Calculated properties

HfZr5Si2O16 (I-4m2)
functional: MACE-MPA-0+D3(BJ) (machine-learned potential)
bulk modulus: 242 GPa

MnFe2Ni9 (P-3m1), (0001) surface, 12.1 Å film
functional: DFT (PBEsol)
workfunction: 5.19 eV

GaAlO3 (gallium aluminum oxide) (R-3), Al-site Zn, 7.14% Zn substitution
functional: DFT (PBE)
unit-cell parameter a: 4.944 Å
c-axis length: 13.42 Å
mean distance between the dopant and its 6 nearest neighbours: 2.063 Å
relative variation of the volume per atom: 0.771 %

Mg6CuSb (magnesium copper antimonide) (Amm2)
functional: r2SCAN meta-GGA
unit-cell parameter a: 4.925 Å
cell parameter along the b axis: 6.135 Å
c-axis length: 11.26 Å

InGaAl2O6 (indium gallium aluminum oxide) (R3), Al-site Mg (site 2 of 2), 1 in every 8 substituted
functional: DFT (PBE)
energy of substitution: 3.03 eV

ordered Ge0.25Si0.75 (R3m), (11-20) slab, 11.6 Å layer with hydrogen surface passivation
functional: DFT (PBEsol)
E_vac − E_VBM: 4.53 eV

PbSe, (110) film, about 15 Å thick, with Cd for the outermost Pb
functional: DFT-LDA
E_vac − E_VBM: 5.04 eV

NbSiC2 (P6_3mc), neutral Nb-site vacancy, 32-atom simulation cell
functional: r2SCAN meta-GGA
N(E) within ~0.4 eV of EF: 0.294 states/eV per atom

2H-WTe2, two-dimensional crystal, 2-layer
functional: r²SCAN+rVV10
conduction band minimum below the vacuum level: 3.73 eV

chalcopyrite CuGaSe2, (110) slab, slab thickness = 4.0 Å
functional: DFT-LDA
E_vac − E_VBM: 5.60 eV

Hg2MgSTe2 (Imm2), (100) surface, 6.7 Å film
functional: HSE06 hybrid DFT
computed E_gap: 1.39 eV

ordered Sn0.5Ge0.25Si0.25 (R3m), (11-20) slab, 8.5 Å layer with hydrogen surface passivation
functional: PET-OMat-S (machine-learned potential)
surface energy referenced to the bulk and molecular H2: 0.077 J/m2

ZrTiGe2Si2 (F222), (110) slab, slab thickness = 6.6 Å
functional: PET-OMat-S (machine-learned potential)
specific surface energy: 1.44 J/m2

Heusler TiCo2Sn (Fm-3m), (110) surface, 6.4 Å film
functional: MACE-MPA-0 (machine-learned potential)
specific surface energy: 1.57 J/m2

ThCr2Si2-type BaPd2As2, (100) slab, slab thickness = 4.5 Å
functional: DFT-LDA
computed E_gap: 0.00 eV
experimental value: bulk BaPd2As2 (I4/mmm): band gap = 0 eV (a metal, no gap)

TiNbSi4 (titanium niobium silicide) (Amm2), (010) slab, slab thickness = 5.3 Å
functional: DFT (PBE)
workfunction: 4.53 eV